Compound & Space group & Case & Theory & Remark & Result & expt. \\
\hline
amorphous indium gallium zinc oxide with an atomic ratio of In:Ga:Zn = 3:1:2 & - & Ga atom (bonded to 4 O; 2.50 Å from the defect) at interstitial H (charge -1; as a hydroxyl; nearest metals Ga at 2.5 Å, In at 2.8 Å, Zn at 2.8 Å, Zn at 3.2 Å and Ga at 3.3 Å) & LAK on r2SCAN geometries & such values missed their lab check; a learned potential made the glass; it may ionize in a larger cell; metals trap two of the electrons, and in HSE06 such forms are almost never as stable as charge +1 & gallium-71 quadrupolar coupling C_Q 25.3 MHz & - \\
gaseous ReF2 & - & name: rhenium difluoride & ωB97M-V//ωB97X-D3(BJ) & - & E(cation, optimized) − E(cation, neutral geometry) -0.83 eV; E(anion//anion) − E(anion//neutral) -0.03 eV & - \\
cubic ZrC & - & - & rev-vdW-DF2 & - & atomic volume 12.9 Å^3/atom & volume = 12.98 Å³/atom (298 K, diffraction) \\
wurtzite AlN:O with 6.25% anion-site substitution and 2.08% of cation sites vacant for charge compensation & - & stress-free, Al47N45O3 cell & r2SCAN & - & κ$_⊥$ (static, perpendicular to c, fixed strain) 7.57; ε$_{33}$^S (static) 9.23 & - \\
orthorhombic (Pca2_1) Hf$_{0.5}$Zr$_{0.5}$O$_2$(111) ferroelectric capacitor with Ru(0001) electrodes at zero bias & - & 6 cation planes thick, ordered alloy, at -1% biaxial strain, hcp Ru strained to fit the film, abrupt single-domain model, polarization counted from cubic fluorite & r2SCAN+rVV10 & not checked against measurements & P$_⊥$(mid-film)/P$_⊥$(bulk) 108 % & - \\
sp²-bonded amorphous phase of BN & - & reaction B-N + H2 → B-H + H-N of one molecule with one B-N bond, at one 1.44 Å bond picked as typical, with the attacked B bonded to 3 N, and the leaving N to 3 B at angles of 110° and 119° to the bond, in the product & r2SCAN+rVV10 & the glass is a bond-switching model & r(B_attacked–N_leaving) 2.53 Å; d(B–H) between the attacked atom and the attacking atom from the molecule 1.18 Å; H(attacking)–H(transferred) distance 2.03 Å; distance of the transferred hydrogen atom from the leaving nitrogen atom 1.02 Å & - \\
glassy InGaZnO$_4$ & - & O atom (bonded to 2 In and 2 Zn; 2.69 Å from the defect) at an O vacancy holding two H (charge 0; as two H on metals; the missing O was bonded to 3 In and 1 Ga; nearest metals Ga at 1.7 Å, In at 2.1 Å, In at 2.3 Å, In at 2.6 Å and Zn at 3.4 Å) & r2SCAN & not checked against measurements; a learned potential made the glass; with the core hole its sign may differ & initial-state chemical shift of the O 1s binding energy from its mean in the defect-free film -0.19 eV; O 1s binding energy shift without final-state effects, relative to the same atom in the absence of the defect -0.11 eV & - \\
polar orthorhombic (Pca21) Hf$_{0.5}$Zr$_{0.5}$O$_2$ with Ga on 3.12% of the cation sites and Ta on 3.12% of the cation sites & - & stress-free, one quasi-random Hf15Zr15GaTaO64 cell, single domain, axis 1 the long one and 3 along the polarization as counted from fluorite & r2SCAN & not checked against measurements & piezoelectric charge constant d33 -1.7 pm/V; piezoelectric charge constant d31 -5.6 pm/V; piezoelectric charge constant d32 -2.2 pm/V; piezoelectric charge constant d15 -4.6 pm/V; piezoelectric charge constant d24 8.3 pm/V; effective piezoelectric coefficient d33,f of a clamped film along c -3.82 pm/V & - \\
gaseous GaMe2(acac)⁻ & - & doublet, anion of: (acetylacetonato)dimethylgallium & ωB97X-D3(BJ) & - & Ga–C distance (center to ligand) 1.994 Å; Ga–O distance (center to ligand) 1.899 Å; C–Ga–C valence angle 120 °; smallest C–Ga–O bond angle 108 °; maximum bond angle θ(C-Ga-O) 109 °; O–Ga–O valence angle 99 ° & - \\
dissociation of adsorbed C$_6$H$_6$ into adsorbed cyclo[CCHCHCHCHCH] and adsorbed H on Ir(211) & - & - & RPBE//rev-vdW-DF2 & not checked against measurements & reaction energy relative to isolated adsorbed species, without coadsorbate interactions 0.48 eV & - \\
Ru(dmpd)2 adsorbed on Ru(0001) precovered with 10.1 H per nm² & - & 1.59 nm² cell, dmpd: 2,4-dimethylpentadienyl & rev-vdW-DF2 & the search may have missed a lower arrangement of the layer & adsorbate net charge from Bader charge analysis -0.06 e; adsorption-induced work function change -1.35 eV; maximum harmonic vibrational wavenumber of the adsorbate 3092 1/cm & - \\
SrPdAs & P63/mmc & r2SCAN structure & HSE06 & - & areal ballistic conductance for transport normal to the (0001) plane 0.0516 ×10¹⁵ S/m²; areal ballistic conductance for transport normal to the (10$\bar{1}$0) plane 0.485 ×10¹⁵ S/m²; areal ballistic conductance for transport normal to the (11$\bar{2}$0) plane 0.500 ×10¹⁵ S/m²; areal ballistic conductance for transport normal to the (10$\bar{1}$1) plane 0.448 ×10¹⁵ S/m² & - \\